SiSn (space group P3m1) was studied in PET-OMAD-S (machine-learned potential), where its volume equals 26.7 Å³/atom.

barium nickel arsenide (BaNi2As2) (space group C2/m) (-0.8% biaxial strain in the (001) plane) was studied in PET-OMat-S (machine-learned potential), where its volume equals 20.2 Å³/atom.

Within PET-OMat-S (machine-learned potential), Ag5AuIn2 (space group C222) (+0.8% uniaxial strain along [010]) is found to have a volume of 19.0 Å³/atom.

Within PET-MAD-S 1.6 (machine-learned potential), Ga2AlNAs2 (space group P3m1) is found to have a volume of 18.4 Å³/atom.

lead hafnium titanium oxide (Pb2HfTiO6) (space group Imm2) was studied in BLYP, where its volume equals 14.3 Å³/atom.

cubic BaZrO3 (-1.2% uniaxial strain along [001]) was studied in GGA-PBEsol, where its volume equals 14.6 Å³/atom. In experiments on unstrained BaZrO3 (Pm-3m), the volume is 14.73 Å³/atom (diffraction).

Within PBE+D3(BJ), Ge2N2O (space group Imm2) is found to have a volume of 13.8 Å³/atom. As measured, Ge2N2O (Cmc21) has a volume of 13.68 Å³/atom (diffraction).

Within PET-OMat-S (machine-learned potential), α-TeVO4 (space group P21/c) is found to have a volume of 13.3 Å³/atom. In experiments on it, the volume is 13.41 Å³/atom (diffraction).

Within GGA-PBEsol, InAlPAs (space group Pmm2) (+1% uniaxial strain along [001]) is found to have a volume of 24.1 Å³/atom.

Within GGA-PBE, barium hafnium titanium oxide (Ba2HfTiO6) (space group Fm-3m) is found to have a volume of 13.8 Å³/atom.

Within optB88-vdW, tantalum rhenium telluride (TaReTe4) (space group P-6m2) is found to have a volume of 28.0 Å³/atom.

Within SevenNet-l3i5+D3(BJ) (machine-learned potential), cadmium zinc sulfide (CdZnS2) (space group P3m1) (-1% uniaxial strain along [0001]) is found to have a volume of 22.2 Å³/atom.